Within MACE-MPA-0 (machine-learned potential), LaY3Rh4 (Cm) is found to have a volume of 22.2 Å³ per atom. Within PET-MAD-S 1.6 (machine-learned potential), NbVN₂ (Pmm2, no. 25) ((1,1) superlattice) is found to have a volume of 9.8 Å³ per atom. RbLiMoO4 (I-4) was studied in PBEsol, where its volume equals 18.4 Å³ per atom. Au2Ga2TeSe3 (C2) was studied in HSE06, where its volume equals 25.9 Å³ per atom. Within r2SCAN, In₂GaAlP₄ (Cm, no. 8) is found to have a volume of 22.9 Å³ per atom. Within BLYP+D3(BJ), Mg₂SeTe (P3m1, no. 156) ((0001) biaxial strain, ε = -1.5%) is found to have a volume of 28.3 Å³ per atom. Within HSE06, Sc₂Rh₄Cu₂B (I4/mmm, no. 139) is found to have a volume of 13.6 Å³ per atom. Within PBEsol, PbSb2O6 (C2/m) is found to have a volume of 15.3 Å³ per atom. Experimentally, PbSb2O6 (P-31m) has a volume of 14.54 Å³/atom (diffraction).